Compound & Space group & Case & experiment & Theory & Volume [Å³/atom] \\
\hline
FeRuN4 & P2/m & 1 + 1 superlattice & - & mBEEF & 8 \\
Pt5Ru & Cmmm & - & - & DFT (r2SCAN) & 15 \\
GaPt$_2$Zr & P6$_3$/mmc & - & - & DFT-LDA & 17 \\
ordered ZnSe$_{0.5}$S$_{0.5}$ & P4/mmm & (1,1) superlattice & - & r2SCAN+D3(BJ) & 17 \\
BiIn$_2$As & P-4m2 & - & - & DFT (PBEsol) & 33 \\
tetragonal Mo$_2$B & I4/mcm & - & volume = 12.15 Å³/atom (diffraction) & hybrid DFT (HSE06) & 12 \\
CrMoB & P4/mbm & 1 + 1 superlattice & - & r2SCAN+rVV10 & 11 \\
ZnRhIrTi & F-43m & - & - & DFT (PBEsol) & 14 \\
Na$_2$GeO$_3$ & Cmc2$_1$ & - & volume = 13.83 Å³/atom (diffraction) & hybrid DFT (HSE06) & 14 \\
AgGaS2 & P3m1 & - & AgGaS2 (I-42d): volume = 21.15 Å³/atom (diffraction) & PET-OMat-S (machine-learned potential) & 19 \\
MgZnS2 & P3m1 & 1 + 1 superlattice & - & WC & 21 \\
ordered MnFe$_2$Si$_{0.5}$Ge$_{0.5}$ & P4/mmm & (1,1) superlattice & - & PET-OMat-S (machine-learned potential) & 12 \\